Simulation summary

rhombohedral CsRbHCl (11-20) surface (R3m, rhombohedral), 4.5 Å slab by DFT-PBEsol => IP 3.72 eV
In2AlP3 (Cm), (010) surface, 6.1 Å film by PBEsol+D3(BJ) => IP 5.40 eV
trigonal SrZnBiH (11-20) surface (P3m1, trigonal), 6.7 Å slab by DFT-HSE06 => IP 4.52 eV
monoclinic Zn6S5Te (100) surface (C2, monoclinic), 11.6 Å slab by DFT-PBEsol => IP 5.65 eV
SrMn2F6 (C2/m), (010) surface, 4.1 Å film by DFT-HSE06 (remark: not the ground state) => IP 6.70 eV
orthorhombic GeS (Pnma), sheet, 4 layers by DFT (LDA) => IP 4.99 eV; vs measured: GeS (orthorhombic layered, Pnma): ionisation energy 5.74 eV (XPS)
CaMgF4, slab cut parallel to the (001) plane, approximately 8 Å thick, indexed in the unit cell of the ordered structure by mBEEF => IP 8.10 eV
CaPtH4 (Immm), (100) surface, 7.7 Å film by TM => IP 5.56 eV
BaCaPb (P4/nmm), (101) surface, 4.4 Å film by TASK => IP 1.91 eV
CaAg2GeF8 (Cmmm), (010) surface, 11.4 Å film by PBEsol+D3 => IP 6.33 eV
tetragonal Cs2CuBrCl6 (100) surface (I4/mmm, tetragonal), 3.7 Å slab by DFT-r2SCAN => IP 6.38 eV
monoclinic Bi2InS4I (010) surface (C2/m, monoclinic), 5.9 Å slab by DFT-HSE06 => IP 6.01 eV
tetragonal AgCuAl2S4 (100) surface (I-42m, tetragonal), 8.0 Å slab by r2SCAN+D3(BJ)-ATM => IP 6.05 eV
orthorhombic CsTl4I5 (100) surface (Immm, orthorhombic), 9.9 Å slab by DFT-PBEsol => IP 5.09 eV
tetragonal ZnSb2 (100) surface (P4_32_12, tetragonal), 8.9 Å slab by EV93 => IP 4.55 eV
tetragonal MoGeO4 (110) surface (I4_1md, tetragonal), 4.5 Å slab by DFT-r2SCAN => IP 7.17 eV
molybdenum dioxydichloride (MoO2Cl2), point defect N_O (site 2 of 2) in a sheet, 1 out of 8 by DFT-r2SCAN => IP 8.06 eV
monoclinic Al2B2N3As (010) surface (Cm, monoclinic), 6.6 Å slab by HSE12s+SOC (remark: doubtful: this k-mesh is coarse for a metal) => IP 4.86 eV
monoclinic Pd2GeO6 (C2/m, monoclinic), free-standing 2D crystal, 2 ML by rVV10 => IP 8.04 eV
tetragonal niobium mononitride (NbN) (I4_1md, tetragonal), (110)-oriented surface, 7.1 Å slab by DFT-r2SCAN => IP 2.77 eV
trigonal ordered BeHg0.5Zn0.5Te2 (11-20) surface (P3m1, trigonal), 4.2 Å slab by DFT-PBEsol => IP 5.70 eV
rhombohedral SrMgBiI (R-3m, rhombohedral), free-standing 2D crystal, 1 monolayer by HISS => IP 5.51 eV
Sr2GeAsSb (P-1), (100) surface, 13.5 Å film by DFT-PBEsol => IP 3.58 eV
trigonal TiSnPtSe6 (P312, trigonal), free-standing 2D crystal, 4 ML by DFT (LDA) => IP 5.91 eV